Calculations on chromium monogermanide (CrGe) [P2_13, no. 198] (biaxially strained by +1% in the (001) plane) with rev-vdW-DF2+SOC yield a magnetization M of 0.49 μ_B/atom.
With DFT (LDA), we obtain for CoPd3 [P4/mmm] (+2% biaxial strain in the (001) plane) a magnetization M of 0.72 μ_B/atom. Measurements on unstrained CoPd3 (alloy, Fm-3m) find a saturation moment per atom of 0.85 μB (magnetic induction).
Calculations on the chromium hafnium arsenide CrHfAs2 [P-3m1, no. 164] (+2% (0001) biaxial strain, out-of-plane dimension fixed) with DFT (LDA) yield a magnetization M of 0.00 μ_B/atom.
Calculations on intermetallic Co2Ir [P-6m2, no. 187] (fixed Ru2Ir cell) with DFT-r2SCAN yield a magnetization M of 1.52 μ_B/atom.
Calculations on intermetallic Mn2Mo [Fmmm, no. 69] with DFT-PBEsol yield a magnetization M of 0.79 μ_B/atom.
Calculations on silver chromium dioxide (AgCrO2) [Cmcm, no. 63] with DFT-HSE06 yield a magnetization M of 0.00 μ_B/atom.
Calculations on Zr3V3C5N [P4/mmm, no. 123] with DFT-r2SCAN yield a magnetization M of 0.19 μ_B/atom.
Calculations on the gadolinium cobalt silicide GdCoSi3 [Fmm2, no. 42] with PBEsol+SOC yield a magnetization M of 1.36 μ_B/atom.
With DFT-HSE06, we obtain for Sr2MnZnO2Te2 [Cm, no. 8] a magnetization M of 0.00 μ_B/atom.
With PBEsol+SOC, we obtain for AlCoIrNi [Pmmm] a magnetization M of 0.36 μ_B/atom.
With DFT-HSE06, we obtain for LaMn2Ge2N [Cmmm, no. 65] (biaxially strained by -1% in the (001) plane) a magnetization M of 0.00 μ_B/atom.
Calculations on Ni2InF8 [C2/m] (on the lattice of Pd2InF8) with DFT-r2SCAN yield a magnetization M of 0.45 μ_B/atom.
Calculations on Rh2CoAl3 [P4/mmm] with DFT-PBEsol yield a magnetization M of 0.04 μ_B/atom.
With PBEsol+SOC, we obtain for the gadolinium aluminum carbide Gd3AlC [Pm-3m, no. 221] a magnetization M of 4.22 μ_B/atom.
Calculations on intermetallic Hf2TiMnAl3 [P6mm, no. 183] (uniaxial ε_[11-20] = +2%, ε_⊥ = 0) with DFT-r2SCAN (remark: doubtful) yield a magnetization M of 0.31 μ_B/atom.
Calculations on CdI2-type vanadium(II) iodide (-1.5% uniaxial strain parallel to [1-100]) with r2SCAN+D3(BJ) yield a magnetization M of 1.00 μ_B/atom.